We ran DFT-PBE on AuSbAsI (P3m1) (P = 2 GPa) and found that its volume is 25.6 Å³/atom.
We ran DFT-PBE on Pt2MnGa (Fm-3m) (cell parameters taken from Co2MnGa) and found that its density of states within about 0.2 eV of the Fermi level is 0.555 states/eV per atom, its mean Fermi velocity is 4.732 10⁵ m/s, its spin polarisation near the Fermi level is -33.56 % and its largest spin moment on one atom is 3.447 μB.
We ran PBE0@PBE on ZnSnO2 (P4mm) and found that its calculated smallest direct gap is 3.195 eV.
We ran MACE-MPA-0 (machine-learned potential) on Pb3ZrTi2Se9 (P-3m1) (remark: without LO-TO splitting) and found that its highest zone-center phonon is 276 cm-1.
When Si4GeC3 (P-43m) (uniaxially strained by -1% along [111]) is calculated with DFT-r2SCAN, the volume is 12.6 Å³/atom.
When AgSnN (P6_3mc) is calculated with DFT (LDA), the density of states within about 0.2 eV of the Fermi level is 0.055 states/eV per atom.
When ordered W0.5Mo0.5N (P3m1) is calculated with DFT-PBE, the volume is 10.2 Å³/atom.
When Cd4SSeTe2 (Pm) (-2.4% biaxial strain in the (001) plane) is calculated with DFT-HSE06, the calculated smallest direct gap is 0.683 eV.
Measurements on unstrained LiV2O4 (Fd-3m) find a volume of 10.00 Å³/atom (295 K, diffraction). We ran DFT-PBE on LiV2O4 (P2_1/m) (uniaxially strained by -1.5% along [001]) and found that its volume is 10.9 Å³/atom.
We ran PET-OMAD-S+D3(BJ) (machine-learned potential) on WCrO6 (Pm) and found that its lowest optical phonon at the zone centre (negative if imaginary) is 36.13 cm⁻¹.
When Ti2VS4Se2 (P3m1) ((0001) in-plane biaxial strain of -3%) is calculated with PBE+D3(BJ), the lattice constant a is 3.247 Å, the lattice constant c is 17.34 Å, the density is 4.540 g/cm³, the mean distance to the nearest neighbour is 2.398 Å, the shortest distance from V to its first shell of neighbours is 2.355 Å and the longest distance from V to its first shell of neighbours is 2.358 Å.
We ran DFT-PBEsol on hafnium oxide (P4_2/nmc) ((001) in-plane biaxial strain of -0.5%) and found that its energy relative to the unstrained cell is 1.185 meV/atom and its mean in-plane stress, positive in tension is -3.128 GPa.
Experiment gives unstrained MoAl5 (P6322) a volume of 15.43 Å³/atom (diffraction). When MoAl5 (P6322) (-1% uniaxial strain along [0001]) is calculated with EAM (force field), the volume is 17.0 Å³/atom.
We ran DFT-PBEsol on In2GaAsSb2 (C2/m) (C2 configuration, 50% heteroatomic pairs) and found that its density of states within about 0.4 eV of the Fermi level is 0.506 states/eV per atom and its energy relative to the Imm2 order is -3.939 meV/atom.
In the lab, WN (phase not stated) shows a Young's modulus of 390 GPa (single crystal). We ran PET-MAD-S 1.6 (machine-learned potential) on tungsten mononitride (P6_3mc) and found that its shear modulus (Hill average) is 81.74 GPa, its Young's modulus (Hill average) is 222.1 GPa, its elastic constant C11 is 342.1 GPa, its elastic constant C12 is 130.1 GPa, its elastic constant C13 is 261.0 GPa and its elastic constant C33 is 609.8 GPa.
When Sn5Ge3C4 (P3m1) is calculated with MACE-MPA-0 (machine-learned potential), the elastic constant C44 is 3.79 GPa.
When SrGa2As2 (P2_1/c) ((001) in-plane biaxial strain of -2%) is calculated with revPBE+D3(BJ), the electron effective mass is 0.30 m_e.
When platinum monogermanide (F-43m) is calculated with r2SCAN+rVV10, the density of states within about 0.2 eV of the Fermi level is 0.405 states/eV per atom, the mean Fermi velocity is 9.872 10⁵ m/s, the elastic constant C11 is 118.4 GPa, the elastic constant C12 is 119.7 GPa and the elastic constant C44 is -4.09 GPa.
We ran DFT-HSE06 on CsRbTeI6 (F-43m) (uniaxially strained by +1.5% along [001]) and found that its calculated band gap is 1.78 eV.
Experiment gives PbHfO3 (perovskite, Pbam) at ambient pressure a band gap of 3.4 eV (optical measurement). We ran PBEsol0 on cubic lead hafnate (Pm-3m) (geometry optimized under 4 GPa from a Pmmm cell) and found that its calculated band gap is 4.13 eV.
When mercuric sulfate (Pmn2_1) (cell parameters taken from CdSO4) is calculated with PW91, the calculated smallest direct gap is 2.187 eV.
When Mo4SSeTe6 (Pm) (uniaxially strained by +0.75% along [010]) is calculated with DFT-r2SCAN, the hole mass (harmonic mean over directions) is 1.663 m_e.
When In2Ga3AlN6 (Cm) is calculated with HSE06@PBE, the calculated smallest direct gap is 2.060 eV.
When SnWO5 (Pmc21) (-1.6% biaxial strain in the (100) plane) is calculated with MACE-MPA-0 (machine-learned potential) (remark: doubtful: it relaxed to a cell whose proportions differ from the given one's by over 8%), the volume is 19.1 Å³/atom.
We ran DFT-PBEsol on Ga3AlN4 (P3m1) and found that its hole mass (harmonic mean over directions) is 0.537 m_e.
We ran DFT-r2SCAN on PbPt2O3 (Cmmm) and found that its density is 11.57 g/cm³, its mean distance to the nearest neighbour is 2.139 Å, its lattice constant a is 4.005 Å, its lattice constant b is 12.81 Å, its lattice constant c is 3.612 Å and its mean distance from the Pt site to its 4 nearest neighbours is 2.029 Å.
When KScSTe (R3m) (uniaxially strained by +1.5% along [11-20]) is calculated with DFT (LDA), the calculated smallest direct gap is 1.169 eV.
When ZrSn3S6Te2 (Cm) (+3.6% biaxial strain in the (001) plane, other dimensions held) is calculated with DFT-PBE, the calculated band gap is 0.00 eV.
When Li2SrGeS4 (I-42m) ((001) in-plane biaxial strain of -0.8%) is calculated with PET-MAD-S 1.6 (machine-learned potential), the energy relative to the unstrained cell is 0.690 meV/atom and the mean in-plane stress, positive in tension is -0.661 GPa.
When ordered Ta0.5Nb0.5Al3 (P4/mmm) ((001) in-plane biaxial strain of -1%) is calculated with MACE-MPA-0 (machine-learned potential), the volume is 15.1 Å³/atom.
When a sheet of Bi2Te2S is calculated with PBE+D3(BJ) (remark: doubtful), the electron affinity is 4.10 eV.
We ran MACE-MPA-0 (machine-learned potential) on ScGe2NbO8 (I-4) (uniaxially strained by -1% along [001]) and found that its energy relative to the unstrained cell is 0.648 meV/atom and its uniaxial stress, positive in tension is -1.995 GPa.